With HSE06+D3(BJ), we obtain for H2InIBr4 in P1 a calculated energy band gap of 3.53 eV.
When CdSiO3 (P21/c) is measured, the band gap is 5.1 eV (powder, 10 K, synchrotron UV-VUV luminescence excitation edge). Calculations on CdSiO3 in Ibam with evGW@r2SCAN yield a calculated energy band gap of 5.44 eV.
With DFT (PBEsol), we obtain for Al2Cu4TiHf in P-6m2 a min. optical phonon freq. at Γ (imag. as negative) of 119.6 1/cm, a basal-plane ρe-ph at 300 K of 28.51 μΩ·cm, an e-ph resistivity at 300 K (I ∥ c) of 23.32 μΩ·cm, an EPC constant λ of 0.243 and an electronic MFP λe (T = 300 K) of 7.634 nm.
With r2SCAN50, we obtain for HfCdO3 in R-3 ((10-10)-plane biaxial strain: +1.6%) a calculated Eg (direct) of 7.932 eV.
With r2SCAN-L, we obtain for Zn2HgMgSe4 in R3m (remark: doubtful: it includes the strain energy of another functional's geometry) a formation energy from the elements of -0.76 eV per atom.
With MACE-MPA-0 (machine-learned potential), we obtain for InAg2PdCo in P3m1 a min. optical phonon freq. at Γ (imag. as negative) of 67.70 1/cm.
With rVV10, we obtain for Zr2SSe2Te in P3m1 (fixed Ge2SSe2Te cell) (remark: without LO-TO splitting) a highest Γ-point phonon frequency of 333 1/cm.
Calculations on NbAlBa2O6 in P4/mmm with r2SCAN+rVV10 yield a formation energy from the elements of -3.25 eV per atom.
Calculations on La6N4SeS in C2/m with r2SCAN-L yield a near-Fermi-level density of states (DOS, window half-width ≈ 0.4 eV) of 0.261 states/eV per atom.
With DFT (PBEsol), we obtain for Cu4PtTi in F-43m (shear strain of +3% between the [110] and [001] directions) a min. optical phonon freq. at Γ (imag. as negative) of 71.61 1/cm.
With hybrid DFT (HSE06), we obtain for CaZrTiPt2 in I-4m2 (remark: without LO-TO splitting) a highest Γ-point phonon frequency of 269 1/cm.
With DFT (PBEsol), we obtain for GaAl3Cd4As4O4 in P1 a bulk modulus of 77 GPa.
With r2SCAN+D3(BJ), we obtain for Hf4AsPTe4 in C2/m a formation energy from the elements of -1.13 eV per atom.
With DFT (PBEsol), we obtain for Li2ClI in I-42d a min. optical phonon freq. at Γ (imag. as negative) of 54.55 1/cm, an average high-frequency dielectric constant of 3.026, a static refractive index n(0) averaged over directions of 1.740 and a birefringence n∥ − n⊥ relative to the optic axis of 0.009.
Calculations on LaTi2Al4 in I4/mmm with HISS+SOC yield a volume per atom of 19.2 Å3/atom.
With PBEsol+SOC, we obtain for RuMoV2 in Fm-3m a calculated energy band gap of 0.00 eV.
Calculations on LiO2Cl in Cmcm with SevenNet-l3i5 (machine-learned potential) yield a formation energy from the elements of -0.70 eV per atom.
Calculations on CuMg2Pt3 in P-3m1 with DFT (r2SCAN) yield a min. optical phonon freq. at Γ (imag. as negative) of 46.08 1/cm.
Calculations on ordered In0.5Ga0.5Sb in P-4m2 (shear strain of +1.8% between the [110] and [001] directions) with PET-MAD-S 1.6 (machine-learned potential) yield an elastic strain energy of 0.988 meV per atom and a σ_shear of 0.560 GPa.
With r2SCAN+D3(BJ), we obtain for C4F12P2 in P-1 (remark: without LO-TO splitting) a highest Γ-point phonon frequency of 1184 1/cm.
With DFT (PBEsol), we obtain for Rh2FeNb3 in P4/mmm a near-Fermi-level density of states (DOS, window half-width ≈ 0.2 eV) of 1.020 states/eV per atom, a spin polarization near the Fermi level of -2.13 %, a G_Hill of 69.81 GPa, a Young's modulus (Voigt–Reuss–Hill average) of 190.4 GPa, a single-crystal elastic constant C11 of 341.9 GPa and a single-crystal elastic constant C12 of 148.2 GPa.
Calculations on CuLaSi in P63/mmc with DFT (PBEsol) yield a near-Fermi-level density of states (DOS, window half-width ≈ 0.2 eV) of 0.550 states/eV per atom.
With DFT (r2SCAN), we obtain for InZn2Ti3 in Cmmm a crystal density of 6.458 g/cm³, an average nearest-neighbour interatomic distance of 2.796 Å, an a of 4.018 Å, a unit-cell parameter b of 12.04 Å, a cell parameter along the c axis of 4.138 Å and a mean bond length between the In site and its 12 nearest neighbours of 2.897 Å.
Calculations on Zn2V in P6/mmm with DFT (LDA) (remark: not the ground state; doubtful) yield a volume per atom of 13.0 Å3/atom.